{"compound": "monoclinic LaAgSeTe", "space_group": "P2_1/c, no. 14", "method": "PBE0@PBE", "computed direct band gap [eV]": 2.039}
{"compound": "rhombohedral AgCu2Sn", "space_group": "R-3m, no. 166", "method": "LAK", "N(E) within ~0.2 eV of EF [states/eV per atom]": 0.214}
{"compound": "orthorhombic TiGeSi", "space_group": "F222, no. 22", "system": "-1% [001] uniaxial strain", "method": "PET-OMat-S (machine-learned potential)", "atomic volume [Å^3/atom]": 15.1}
{"compound": "orthorhombic Fe2RuPd2Ni3", "space_group": "Pmm2, no. 25", "method": "PBE", "magnetic moment per atom [μ_B/atom]": 1.17}
{"compound": "orthorhombic HfTiV2O8", "space_group": "C222, no. 21", "method": "vdW-DF-cx", "remark": "doubtful", "N(E) within ~0.4 eV of EF [states/eV per atom]": 0.425, "DOS spin polarization near EF [%]": 89.61}
{"compound": "delafossite copper indium oxide", "space_group": "R-3m, no. 166", "method": "PBE", "atomic volume [Å^3/atom]": 14.2, "expt.": "volume = 13.60 Å³/atom (diffraction)"}
{"compound": "monoclinic SnSiGe2", "space_group": "Pm, no. 6", "system": "(100) in-plane biaxial strain of +0.75%", "method": "SevenNet-0 (machine-learned potential)", "atomic volume [Å^3/atom]": 25.7}
{"compound": "SrCaO2", "space_group": "P-6m2", "system": "+2% uniaxial strain along [1-100], other dimensions held", "method": "PBEsol", "computed direct band gap [eV]": 3.128}
{"compound": "LiNi2Cu3F12", "space_group": "Cmmm", "method": "PBE+U", "largest atomic spin magnetic moment [μB]": 1.820}
{"compound": "tetragonal CoCu2", "space_group": "I4/mmm, no. 139", "method": "PBE", "unit cell dimension a [angstrom]": 2.493, "c-axis lattice parameter [angstrom]": 11.23, "ρ_calc [g/cc]": 8.849, "mean NN distance [angstrom]": 2.493}
{"compound": "rock salt sodium fluoride", "system": "+2% uniaxial deformation along [110], cell otherwise fixed", "method": "GW (G0W0 from PBE)", "computed direct band gap [eV]": 10.21, "expt.": "unstrained NaF (NaCl structure, Fm-3m): band gap = 11.6 eV"}
{"compound": "InGaS2", "system": "2D sheet, at the lattice parameters of InGaSe2", "method": "PBE0@PBE", "computed direct band gap [eV]": 2.638}
{"compound": "trigonal AuCu5I6", "space_group": "P3m1, no. 156", "system": "(11-20) in-plane biaxial strain of +1%", "method": "GFN1-xTB (tight binding)", "E(ε) − E(0) [meV atom⁻¹]": 1.417, "⟨σ∥⟩ (tension positive) [GPa]": 0.741}
{"compound": "rhombohedral Ti4NbC2N3", "space_group": "R3m, no. 160", "method": "r2SCAN", "E_form [eV atom⁻¹]": -1.50}
{"compound": "Bi2RuFeO6", "space_group": "R3", "method": "LDA", "remark": "not the ground state", "magnetic moment per atom [μ_B/atom]": 0.39}
{"compound": "half-Heusler HfPtGe", "method": "PET-MAD-S 1.6 (machine-learned potential)", "bulk elastic modulus [GPa]": 154}
{"compound": "tetragonal PtPdGe", "space_group": "I-4m2, no. 119", "method": "PBEsol", "computed energy gap [eV]": 0.00}
{"compound": "AlInN2", "space_group": "Cm", "method": "vdW-DF2", "electron effective mass m* [m_e]": 0.19}
{"compound": "wurtzite gallium monoarsenide", "method": "PBEsol", "ρ_calc [g/cc]": 5.300, "mean NN distance [angstrom]": 2.448, "unit cell dimension a [angstrom]": 3.990, "c-axis lattice parameter [angstrom]": 6.573, "mean bond length between the As site and its 4 nearest neighbours [angstrom]": 2.451, "expt.": "a = 3.989, c = 6.564 Å (powder); GaAs (cubic, F-43m): density = 5307 kg/m³ (single crystal)"}
{"compound": "trigonal GaAlN2", "space_group": "P3m1, no. 156", "system": "ordered, space group P3m1, 50% unlike pairs", "method": "MACE-MPA-0 (machine-learned potential)", "atomic volume [Å^3/atom]": 11.2}
{"compound": "rhombohedral CuAsTe2", "space_group": "R-3m, no. 166", "method": "SevenNet-0 (machine-learned potential)", "lowest optical-branch frequency at the BZ center (negative for an imaginary mode) [cm-1]": -62.64}
{"compound": "HfTiN", "space_group": "Cmmm", "system": "-2% biaxial strain in the (100) plane", "method": "PBEsol", "atomic volume [Å^3/atom]": 13.2}
{"compound": "trigonal Ti3W3Al2C4", "space_group": "P-3m1, no. 164", "method": "PET-OMat-S (machine-learned potential)", "C44 [GPa]": 143.2}
{"compound": "ZnTe (zinc telluride)", "system": "(001) in-plane biaxial strain of +1.2%", "method": "PBE", "hole effective mass (harmonic mean over directions) [m_e]": 0.170, "E(ε) − E(0) [meV atom⁻¹]": 1.456, "⟨σ∥⟩ (tension positive) [GPa]": 0.702, "expt.": "unstrained ZnTe (zincblende, F-43m): hole mass = 0.65 m_e"}
{"compound": "monoclinic SnGe", "space_group": "C2/m, no. 12", "system": "(010) in-plane biaxial strain of +4.5%", "method": "GFN1-xTB (tight binding)", "lowest optical-branch frequency at the BZ center (negative for an imaginary mode) [cm-1]": 76.77}
{"compound": "hexagonal diamond elemental silicon", "method": "spline MEAM (force field)", "bulk elastic modulus [GPa]": 103, "expt.": "Si (Fd-3m): bulk modulus = 98.8 GPa (isothermal)"}
{"compound": "monoclinic Te3Cl2 (tritellurium dichloride)", "space_group": "P2_1/c, no. 14", "method": "PBE+D3(BJ)", "atomic volume [Å^3/atom]": 30.0, "expt.": "volume = 30.26 Å³/atom (diffraction)"}
{"compound": "hexagonal TaNbN2", "space_group": "P-6m2, no. 187", "system": "+2.4% [1-100] uniaxial strain", "method": "WC", "N(E) within ~0.2 eV of EF [states/eV per atom]": 0.077, "E(ε) − E(0) [meV atom⁻¹]": 10.36, "stress along the uniaxial loading direction (positive for tension) [GPa]": 12.80}
{"compound": "HfZr3O8", "space_group": "C2/m", "method": "PBE", "ρ_calc [g/cc]": 6.200, "mean NN distance [angstrom]": 2.108, "unit cell dimension a [angstrom]": 9.774, "b [angstrom]": 6.504, "c-axis lattice parameter [angstrom]": 4.889, "conventional unit cell angle β [deg]": 90.07}
{"compound": "tetragonal Sr2ZrNbO6", "space_group": "P4/mmm, no. 123", "method": "PBEsol", "remark": "doubtful: it includes the strain energy of another functional's geometry", "E_form [eV atom⁻¹]": -3.12}
{"compound": "hexagonal ZnAl2SiO6", "space_group": "P-6m2, no. 187", "system": "at a pressure of 3 GPa", "method": "RPBE", "computed energy gap [eV]": 0.00}
{"compound": "PbZnTe2", "space_group": "R-3m", "method": "PBEsol", "lowest optical-branch frequency at the BZ center (negative for an imaginary mode) [cm-1]": 18.35}